Simulation summary

Crystal & Symmetry & System & Functional & Remark & Theoretical bandgap energy [eV] & measured \\
\hline
Al$_3$AsNP & P3m1 & -1.5% axial strain in the [0001] direction & HSE03 & - & 0.0 & - \\
hexagonal diamond Si & P63/mmc & - & HSE06 & - & 1.0 & band gap 1.2 eV (4-layer polytype, optical transmission) \\
IrSi$_2$Ta & Pmn2$_1$ & - & PBE & - & 0.0 & - \\
β-N$_4$Si$_3$ & - & - & PBE0@PBE & - & 6.5 & N4Si3 (amorphous): band gap 5.0 eV (approximate value) \\
TaTiWMo & Pmmn & -1.5% uniaxial strain along [100] & PBEsol & - & 0.0 & - \\
AlGaO$_3$ & R$\bar{3}$ & - & LDA & - & 3.7 & AlGaO3 (alloy, R-3c): band gap 6.45 eV (film, XPS energy-loss onset) \\
LiNbO$_3$ & C2/m & (010) biaxial strain, ε = -2.25% & LDA & - & 3.4 & unstrained LiNbO3 (R3c): band gap 3.76 eV (powder, diffuse reflectance) \\
Z phase (CrNNb) & - & (001) biaxial strain, ε = -1.5% & rev-vdW-DF2 & - & 0.0 & - \\
CsLaO$_6$Zr$_2$ & Amm2 & - & HSE06 & doubtful: the step to a band edge, which was taken from another method's bands, may not hold here & 4.6 & - \\
N$_5$V$_4$Zr & R$\bar{3}$m & with the lattice vectors of ZrTi$_4$N$_5$ & PBE & - & 0.0 & - \\
BN & F-43m & - & GW (G₀W₀@PBE) & - & 6.1 & band gap 6.0 eV (cubic, uncertainty 0.5 eV, X-ray emission spectra) \\
Cu$_3$GeSe$_4$ & - & two-dimensional (2D) nanosheet & PBE & - & 0.0 & - \\
cubic AsGa & - & - & r²SCAN & - & 0.9 & band gap 1.42 eV (cubic, direct) \\
SSeW & P$\bar{3}$m1 & - & GW (G₀W₀@PBE) & - & 1.1 & SSeW (P3m1): optical gap 1.9 eV (film, 1 layer, 0 K, photoluminescence) \\
CdGePCl & P3m1 & on the lattice of CdSnPCl & LDA & - & 0.0 & - \\
LaHfNO2 & I212121 & - & r²SCAN & - & 2.9 & LaHfNO2 (Pnma): band gap 3.35 eV \\
CdZnF4 & - & sheet, +1.2% uniaxial strain along a shortest lattice vector & PBEsol & - & 3.9 & - \\
Ag$_4$AsBiSr & R3m & with the lattice vectors of SrAg$_4$SbBi & PBE & - & 0.0 & - \\
3R-S$_2$Ta & R3m & - & revPBE & - & 0.0 & - \\
NiPdSi & P$\bar{6}$2m & biaxially strained by +2% in the (11$\bar{2}$0) plane, cell otherwise fixed & rVV10 & - & 0.0 & - \\
GaIn$_3$N$_5$Sc & R3m & with the lattice vectors of In$_3$GaAlN$_5$ & SCAN & - & 0.7 & - \\
AlBNSb & P3m1 & - & HSE06 & - & 0.0 & - \\
zinc-blende AlAs & F$\bar{4}$3m & (001) biaxial strain, ε = -1% & PBE+D3 & - & 1.5 & unstrained AlAs (F-43m): band gap 2.16 eV (approximate) \\
HfWSi4 & F222 & - & PBE & - & 0.0 & - \\
Ti8Al4CN3 & P-3m1 & +1% biaxial strain in the (0001) plane & r²SCAN & - & 0.0 & - \\
CdHgSSe & R3m & +2.4% [0001] uniaxial strain, lateral dimensions fixed & PBE & - & 0.0 & - \\
PbZnO2 & P4mm & on the lattice of SnZnO2 & LDA & - & 0.8 & - \\
BiI & Pm$\bar{3}$m & - & HSE06 & - & 0.0 & BiI (C2/m): band gap 0.12 eV (at 316 K, by angle-resolved photoemission, on a single crystal) \\
tetragonal PbTiO3 & P4mm & +3.6% uniaxial strain along [001] & r²SCAN & doubtful: it relaxed to a cell whose proportions differ from the given one's by over 8% & 2.2 & - \\
CoFe$_2$O$_6$Sr$_3$ & P4/mmm & - & HSE06 & - & 0.0 & - \\
BiLaO$_6$ScY & Pm & - & optB86b-vdW & - & 2.1 & - \\
AgCs$_2$I$_6$Y & Fm$\bar{3}$m & - & HSE03 & - & 3.5 & - \\